DFT results

Within PBEsol, L12 UAl<sub>3</sub> (uniaxial strain ε = +2.25% along [001]) (remark: not the ground state) is found to have a min. optical phonon freq. at Γ (imag. as negative) of 174.3 cm-1.
Within SevenNet-0 (machine-learned potential), Hf<sub>5</sub>C<sub>4</sub>N (R-3m) is found to have a bulk modulus B<sub>0</sub> of 253 GPa.
ScPb2TaO6 (P4/mbm) was studied in HSE06, where its relative energy vs. I4/m ordering equals 18.04 meV/atom.
Within r2SCAN+D3(BJ), C<sub>4</sub>H<sub>6</sub>I<sub>2</sub>N<sub>2</sub>Zn (Cmcm) (under 2 GPa) (remark: without LO-TO splitting) is found to have a highest-frequency Γ mode without LO–TO splitting of 3181 cm-1.
Within PBEsol+DMFT, BaNiS<sub>3</sub> (P6<sub>3</sub>/mmc) is found to have a largest screened d-shell local moment in the paramagnetic phase of 0.047 Bohr magnetons, a largest instantaneous d-shell magnetic moment of 1.029 Bohr magnetons and a mass enhancement m*/m of 1.051.
Within LDA, GeS<sub>2</sub> (Pa-3) is found to have an electronic density of states near the Fermi level (within about 0.4 eV) of 0.409 states/eV per atom.
Mo2TiSe3Te3 (P3m1) (on the lattice of Zr2TiSe3Te3) was studied in r2SCAN+rVV10, where its reflectivity R(λ = 589 nm) equals 29.31 %, its n(589 nm) equals 2.626, its n(193 nm) equals 1.611 and its optical constant k at λ = 193 nm equals 1.301.
ScMn<sub>2</sub>Al<sub>4</sub> (I4/mmm) was studied in MACE-MPA-0 (machine-learned potential), where its arithmetic mean of the Voigt and Reuss shear moduli equals 67.42 GPa, its aggregate Young's modulus Y (VRH) equals 162.1 GPa, its elastic constant C<sub>11</sub> equals 177.5 GPa, its elastic constant C<sub>12</sub> equals 86.68 GPa, its elastic constant C<sub>13</sub> equals 22.27 GPa and its elastic constant C<sub>33</sub> equals 202.5 GPa.
Within PBEsol, Na<sub>2</sub>SnCl<sub>4</sub>I<sub>2</sub> (I4/mmm) (remark: without LO-TO splitting) is found to have a highest-frequency Γ mode without LO–TO splitting of 307 cm-1.
Ba2Zn7Cd (P-4m2) (+2% uniaxial strain along [110]) was studied in r2SCAN, where its lattice constant a equals 4.541 Å, its cell parameter along the c axis equals 11.05 Å, its ρ equals 6.162 g/cc, its average nearest-neighbour interatomic distance equals 2.814 Å, its distance from barium to the closest atom in its first coordination shell equals 3.431 Å and its maximum first-shell bond length around barium equals 3.932 Å.
Within r2SCAN+SOC, MnRh<sub>2</sub>Ga<sub>4</sub> (P4/mmm) is found to have a net magnetization of 0.0 μ_B/atom.
Within PBEsol, CaGa<sub>4</sub>O<sub>7</sub> (C2/c) (uniaxial strain ε = +1.5% along [010]) is found to have an atomic volume of 14 Å^3/atom. When unstrained CaGa4O7 (C2/c) is measured, the volume is 13.36 Å³/atom (diffraction).